Task: estimate the GAM result for Pt10SiGe [P-1, triclinic] (remark: doubtful: it includes the strain energy of another functional's geometry).
Answer: formation energy -0.24 eV/atom

Q: What does HSE06 give for In5GaAsPSb4 [Cm, monoclinic]?
A: The formation energy is -0.24 eV/atom.

Task: estimate the HSE06+BSE result for CaAl2S4 [P-42m, tetragonal].
Answer: refractive index at 589 nm with excitons 2.209

Q: What does PBEsol give for NiS [Fm-3m]?
A: The bulk modulus is 158 GPa.
Experimentally, NiS (NiAs type, P63/mmc) has a bulk modulus of 156 GPa (diamond-anvil powder XRD).

Q: What does SevenNet-l3i5 (machine-learned potential) give for LiIrS2 [P-3m1, trigonal]?
A: The volume is 16.4 Å³/atom.

Task: estimate the r2SCAN+SOC result for TaCoGe [P4/nmm] (+1.5% uniaxial strain along [001]).
Answer: density of states within about 0.2 eV of the Fermi level 0.384 states/eV per atom, energy relative to the unstrained cell 2.949 meV/atom and uniaxial stress, positive in tension 4.402 GPa

Q: What does WC give for BaInZnGa2 [F222, orthorhombic]?
A: The volume is 23.2 Å³/atom.

Task: estimate the BEEF-vdW result for ZrPt2Se3Te3 [P3m1, trigonal].
Answer: formation energy -0.50 eV/atom

Task: estimate the r2SCAN result for Ti2CAs [R-3m, rhombohedral].
Answer: formation energy -0.96 eV/atom

Task: estimate the SCAN+rVV10 result for SnZnO2 [P6_3mc, hexagonal].
Answer: formation energy -1.28 eV/atom

Task: estimate the PBEsol+D3(BJ)-ATM result for KRbNaBiF6 [F-43m, cubic].
Answer: hole mass (harmonic mean over directions) 5.194 m_e

Q: What does HSE12 give for Sr2SbCl [R-3m, rhombohedral] (on the lattice of Sr2AsCl)?
A: The calculated band gap is 1.33 eV.

Q: What does PET-OMAD-S (machine-learned potential) give for BeZnS2 [Pmn2_1, orthorhombic]?
A: The shear modulus (Hill average) is 45.88 GPa, the Young's modulus (Hill average) is 116.2 GPa, the Poisson's ratio (Hill average) is 0.267, the longitudinal speed of sound in a polycrystal is 6.436 km/s, the transverse speed of sound in a polycrystal is 3.631 km/s and the elastic Debye temperature is 472.1 K.

Q: What does TM give for TeO3 [R-3c, rhombohedral]?
A: The volume is 11.4 Å³/atom.
In the lab, it shows a volume of 11.27 Å³/atom (diffraction).

Task: estimate the PET-OMat-S+D3(BJ) (machine-learned potential) result for RbBiS2 [R3m, rhombohedral].
Answer: formation energy -0.89 eV/atom

Task: estimate the PBEsol result for Rh5Cd [P4/mmm].
Answer: formation energy 0.02 eV/atom

Task: estimate the LDA result for 1T-SiTe2 [P-3m1, trigonal] (+2.4% biaxial strain in the (0001) plane, other dimensions held).
Answer: lowest optical phonon at the zone centre (negative if imaginary) 81.39 cm⁻¹

Q: What does PBEsol give for V2N [Pnnm, orthorhombic]?
A: The lowest optical phonon at the zone centre (negative if imaginary) is 202.0 cm⁻¹.

Task: estimate the WC result for YRhPdIn [F-43m, cubic] (remark: doubtful: it includes the strain energy of another functional's geometry).
Answer: formation energy -0.76 eV/atom

Task: estimate the PBEsol result for Ni2AgZn [P4/mmm, tetragonal].
Answer: elastic Debye temperature 311.6 K

Task: estimate the mBEEF result for CsAlMo2O8 [P-3m1, trigonal].
Answer: calculated band gap 4.35 eV

Q: What does HSE06 give for CdSnSb2 [I-42d]?
A: The volume is 34.9 Å³/atom.

Task: estimate the HSE06 result for ZnGa2Te4 [P-42m, tetragonal].
Answer: calculated band gap 1.42 eV
In experiments on ZnGa2Te4 (defect chalcopyrite (uncertain)), the band gap is 1.35 eV (298 K).

Task: estimate the SevenNet-0 (machine-learned potential) result for Mn3FeAl4 [P4/mmm, tetragonal].
Answer: bulk modulus 146 GPa